Simulation summary

compound & symmetry & case & functional & remark & result & lab value \\
\hline
KTiS2 & P-3m1 & - & PET-MAD-S 1.6 (machine-learned potential) & - & elastic constant C44 34.64 GPa; Poisson's ratio (Hill average) 0.249; longitudinal speed of sound in a polycrystal 6.007 km/s; transverse speed of sound in a polycrystal 3.473 km/s; elastic Debye temperature 419.0 K & - \\
InB3N4 & P-43m & - & PBE & - & volume 8.2 Å³/atom & - \\
antifluorite Na2Se & Fm-3m & - & PBEsol & - & Poisson's ratio (Hill average) 0.247; longitudinal speed of sound in a polycrystal 4.163 km/s; transverse speed of sound in a polycrystal 2.414 km/s; elastic Debye temperature 269.4 K & - \\
YGa2 & P6/mmm & - & PET-OMat-S (machine-learned potential) & - & formation energy -0.65 eV/atom & formation enthalpy = -204.3 kJ/mol (powder, high-temperature direct synthesis calorimetry) \\
rock-salt CaSe & Fm-3m & - & PBEsol & - & lattice constant a 5.876 Å; density 3.898 g/cm³; mean distance to the nearest neighbour 2.938 Å & a = 5.924 Å, density = 3.82 g/cm³ \\
SrMg2Sb2 & P-3m1 & under biaxial strain of -2% in the (0001) plane & PBEsol & - & volume 28.9 Å³/atom & unstrained SrMg2Sb2 (P-3m1): volume = 29.96 Å³/atom (diffraction) \\
HgBeS2 & R3m & - & PBEsol & doubtful & static dielectric constant 14.1 & - \\
TiWMoC2 & R3m & - & LDA & doubtful: it includes the strain energy of another functional's geometry & formation energy -0.29 eV/atom & - \\
ordered Sc0.5In0.5N & P4/mmm & - & LDA & - & elastic constant C33 335.5 GPa; elastic constant C44 133.1 GPa; Poisson's ratio (Hill average) 0.247; longitudinal speed of sound in a polycrystal 7.518 km/s; transverse speed of sound in a polycrystal 4.359 km/s; elastic Debye temperature 634.6 K & - \\
YNiSb & F-43m & +3.6% biaxial strain in the (001) plane & PBEsol & without LO-TO splitting & highest zone-center phonon frequency 204 cm-1 & - \\
zinc-blende BN & - & - & LDA & - & bulk modulus 401 GPa & bulk modulus = 369 GPa (cubic) \\
fluorite CdF2 & Fm-3m & at 2.5 GPa & PBEsol & - & elastic constant C44 24.09 GPa; Poisson's ratio (Hill average) 0.373; longitudinal speed of sound in a polycrystal 5.068 km/s; transverse speed of sound in a polycrystal 2.281 km/s; elastic Debye temperature 327.3 K & CdF2 (fluorite, Fm-3m) at ambient pressure: C44 = 21.75 GPa (single crystal, 300 K, ultrasonic), Poisson's ratio = 0.36 (295 K, Hill average of single-crystal constants, ultrasonic pulse), longitudinal speed of sound = 4.829 km/s (295 K, Hill average of single-crystal constants, ultrasonic pulse), transverse speed of sound = 2.274 km/s (295 K, Hill average of single-crystal constants, ultrasonic pulse), Debye temperature = 322.7 K (295 K, from elastic constants, Hill average of single-crystal constants, ultrasonic pulse) \\